We ran r²SCAN on BaSr$_{2}$RhO$_{5}$ [Immm, #71] and found that its computed direct band gap is 0.27 eV.
When LaC$_{2}$IO$_{6}$ [C2/c, #15] is calculated with HSE06, the computed direct band gap is 4.37 eV.
We ran HSE06 on AsO$_{2}$ [Pnma, #62] and found that its computed direct band gap is 5.76 eV.
When MgMo3S4 [P-1] is calculated with r2SCAN+rVV10, the computed direct band gap is 1.43 eV.
As measured, LaNbO4 (C2/c) has a band gap of 4.35 eV (monoclinic fergusonite, powder, UV-vis diffuse reflectance). When fergusonite LaNbO$_{4}$ [C2/c, #15] is calculated with HSE06, the computed direct band gap is 5.44 eV and the computed band gap including spin-orbit coupling is 5.37 eV.
We ran HSE06 on pseudocubic Si$_{3}$P$_{4}$ [P$\bar{4}$3m, #215] and found that its computed direct band gap is 1.06 eV.
We ran HSE06 on Co$_{2}$Sn$_{3}$S$_{3}$ [R$\bar{3}$, #148] and found that its computed direct band gap is 1.23 eV and its computed band gap including spin-orbit coupling is 0.99 eV.
As measured, BaSi2 (Pnma) has a band gap of 1.3 eV (orthorhombic, BaSi2 type, 300 K, indirect; one of two listed values) and a density of 3.54 g/cm³ (orthorhombic BaSi2 type). As measured, BaSi2 (Pnma) has a smallest direct gap of 1.39 eV (film, 500 nm, 295 K, direct absorption edge from photocurrent spectrum). When orthorhombic BaSi2 [Pnma] is calculated with HSE06, the computed direct band gap is 1.37 eV, the computed band gap including spin-orbit coupling is 1.25 eV, the calculated density is 3.68 g/cm^3 and the ΔE vs. competing phases is -23 meV per atom.
When AgZn$_{3}$InS$_{5}$ [C222$_{1}$, #20] is calculated with r²SCAN, the computed direct band gap is 1.39 eV.
We ran r2SCAN+U on Ca$_{4}$Mn$_{3}$O$_{10}$ [Pbca, #61] and found that its computed direct band gap is 1.55 eV.
We ran HSE06 on Cu2ZnGeTe3S [Cm] and found that its computed direct band gap is 0.66 eV and its computed band gap including spin-orbit coupling is 0.37 eV.
We ran HSE06 on Ga$_{5}$As$_{3}$Te$_{3}$ [Cm, #8] and found that its computed direct band gap is 0.86 eV.
In the lab, CdSe (hexagonal, P63mc) shows a band gap of 1.74 eV. When CdSe [P6$_{3}$mc, #186] is calculated with HSE06, the computed direct band gap is 1.53 eV.
When AgGe$_{12}$Si$_{16}$As$_{3}$ [P1, #1] is calculated with HSE06, the computed direct band gap is 0.64 eV and the computed band gap including spin-orbit coupling is 0.41 eV.
We ran HSE06 on GaV$_{3}$O$_{9}$ [P2$_{1}$/m, #11] and found that its computed direct band gap is 1.81 eV, its calculated density is 4.59 g/cm^3 and its ΔE vs. competing phases is 227 meV per atom.
As measured, SbSiTe3 (R-3) has a band gap of 0.6 eV (powder, optical absorption edge). We ran HSE06 on SbSiTe3 [R-3] and found that its computed direct band gap is 0.98 eV and its computed band gap including spin-orbit coupling is 0.71 eV.
We ran r2SCAN+U on Mo$_{13}$O$_{33}$ [P1, #1] and found that its computed direct band gap is 0.58 eV.
When BaZrO3 (cubic perovskite, Pm-3m) is measured, the smallest direct gap is 5.3 eV (Gamma-Gamma). We ran r²SCAN on cubic BaZrO3 [Pm-3m] (no spin) and found that its computed direct band gap is 3.96 eV.
When RbUCl$_{6}$ [R$\bar{3}$, #148] is calculated with HSE06, the computed direct band gap is 3.73 eV and the computed band gap including spin-orbit coupling is 3.49 eV.
When InAsSe [Pnma, #62] is calculated with HSE06, the computed direct band gap is 1.21 eV and the computed band gap including spin-orbit coupling is 1.17 eV.
When MnMoO4 (monoclinic, C2/m) is measured, the density is 4.05 g/cm³ (298 K). When wolframite-type MnMoO4 [P2/c] is calculated with HSE06, the computed direct band gap is 2.94 eV, the calculated density is 5.19 g/cm^3 and the ΔE vs. competing phases is 28 meV per atom.
Measurements on MgSn(SO4)3 (rhombohedral) find a density of 3.2 g/cm³. We ran r2SCANh on MgSn(SO4)3 [R3] (no spin) and found that its computed direct band gap is 5.06 eV and its calculated density is 3.16 g/cm^3.
We ran HSE06 on Mg4Ti5OsO16 [P1] and found that its computed direct band gap is 2.00 eV.
In experiments on BN (hexagonal (layered), P63/mmc), the smallest direct gap is 6.42 eV (film, 300 K, photocurrent excitation spectroscopy). When h-BN [P63/mmc] is calculated with HSE06, the computed direct band gap is 6.02 eV.
We ran r2SCAN+rVV10 on Cd2GeSiAs4 [I-4] and found that its computed direct band gap is 0.65 eV and its computed band gap including spin-orbit coupling is 0.60 eV.
When MgHg4Se5 [I-4m2] is calculated with HSE06, the computed direct band gap is 0.41 eV.
Experimentally, CdAs2 (I4122) has a band gap of 1.0 eV (tetragonal) and a density of 5.64 g/cm³ (tetragonal). When CdAs$_{2}$ [I4$_{1}$22, #98] is calculated with HSE06+D3, the computed direct band gap is 1.52 eV, the computed band gap including spin-orbit coupling is 0.93 eV, the calculated density is 6.08 g/cm^3 and the ΔE vs. competing phases is -7 meV per atom.
When Tl3SbS3 (R3m) is measured, the band gap is 1.78 eV (optical spectroscopy). We ran HSE06 on Tl$_{3}$SbS$_{3}$ [R3m, #160] and found that its computed direct band gap is 2.11 eV and its computed band gap including spin-orbit coupling is 1.79 eV.
We ran HSE06 on CaZrGeO5 [P-1] and found that its computed direct band gap is 5.64 eV.
When inverse trirutile Mn$_{2}$TeO$_{6}$ [P4$_{2}$/mnm, #136] is calculated with HSE06, the computed direct band gap is 2.37 eV.
When ZnSc2O4 [Fd-3m] is calculated with HSE06, the computed direct band gap is 4.90 eV.
When BiInTe [Pnma] is calculated with HSE06, the computed direct band gap is 0.96 eV.